Crystal & Symmetry & System & experiment & Theory & Result \\
\hline
trigonal Ti4Mo2CN & P-3m1 & - & - & rSCAN & average DOS within approximately ±0.2 eV of the Fermi level 0.814 states/eV per atom \\
antifluorite lithium telluride & - & +2.4% uniaxial strain parallel to [111] & - & GW (G0W0 from PBE) & calculated band gap Eg 3.69 eV \\
cristobalite-type boron arsenate & - & under 6 GPa & BAsO4 (I-4) at ambient pressure: volume 11.26 Å³/atom (diffraction) & PET-OMat-S (machine-learned potential) & atomic volume 10.9 Å³/atom \\
monoclinic zirconium dioxide & - & - & volume 11.74 Å³/atom (diffraction) & PET-OMAD-S (machine-learned potential) & atomic volume 11.6 Å³/atom \\